DFT results

Within GGA-PBEsol, CoNi2In3 [P-3m1] is found to have a D(E) averaged from about 0.2 eV below to about 0.2 eV above EF of 0.717 states/eV per atom, a spin polarization around the Fermi energy of -27.02 %, a Hill shear modulus of 37.42 GPa, a Hill-averaged Young's modulus of 103.0 GPa, a single-crystal elastic constant C11 of 220.5 GPa and a single-crystal elastic constant C12 of 106.6 GPa.
Co2Ta2Hf3 [C2/m, no. 12] was studied in GGA-PBEsol, where its ΔHf equals -0.16 eV atom⁻¹.
Within MACE-MPA-0 (machine-learned potential), AuCo2Sn2 [Pmma] is found to have a Hill shear modulus of 48.70 GPa, a Hill-averaged Young's modulus of 129.2 GPa, a Hill-averaged Poisson ratio of 0.327, a longitudinal sound velocity vl (polycrystalline) of 4.152 km/s, a transverse wave speed cT in a polycrystalline solid of 2.108 km/s and a Debye temperature from elastic constants of 275.0 K.
BaMgAg2Ta2O8 [P-3] was studied in HSE, where its calculated band-gap energy equals 3.86 eV.
Within SevenNet-l3i5 (machine-learned potential), Mn3Co [P63/mmc] (at 2 GPa) is found to have a bulk modulus B0 of 353 GPa.
AgAl [Pmma, no. 51] was studied in MACE-MPA-0 (machine-learned potential), where its ΔHf equals -0.02 eV atom⁻¹.
CsCl-type UAs was studied in HSE, where its ΔHf equals -1.17 eV atom⁻¹. Experimentally, UAs (Fm-3m) has a formation enthalpy of -234.3 kJ/mol (298.15 K, National Bureau of Standards selected thermochemical value).
Ga4In2TeS3Se2 [Cm, no. 8] ([010], [001] shear strain component = +3%) was studied in HSE06+D3, where its ⟨dNN⟩ equals 2.444 Å, its minimum first-shell coordination distance d_min of S equals 2.342 Å and its largest S–ligand distance in the first coordination shell equals 2.543 Å.
Within PET-OMAD-S (machine-learned potential), Hg4S2SeTe [P-4m2, no. 115] (remark: without LO-TO splitting) is found to have an ω_max(Γ) of 230 1/cm.
MgCd3S2Te2 [Pmm2, no. 25] (-0.8% (100) biaxial strain) was studied in MS2, where its directionally averaged hole effective mass (harmonic mean) equals 0.319 mₑ.
Al2AgS4 [P-42m, no. 111] (+1.5% (001) biaxial strain) was studied in HISS, where its D(E) averaged from about 0.2 eV below to about 0.2 eV above EF equals 0.533 states/eV per atom, its elastic strain energy equals 2.939 meV per atom and its direction-averaged in-plane stress σip (positive for tension) equals 1.297 GPa.
Pb4MgS3Se2 [R3m, no. 160] was studied in GGA-PBEsol, where its calculated Eg^dir equals 0.966 eV.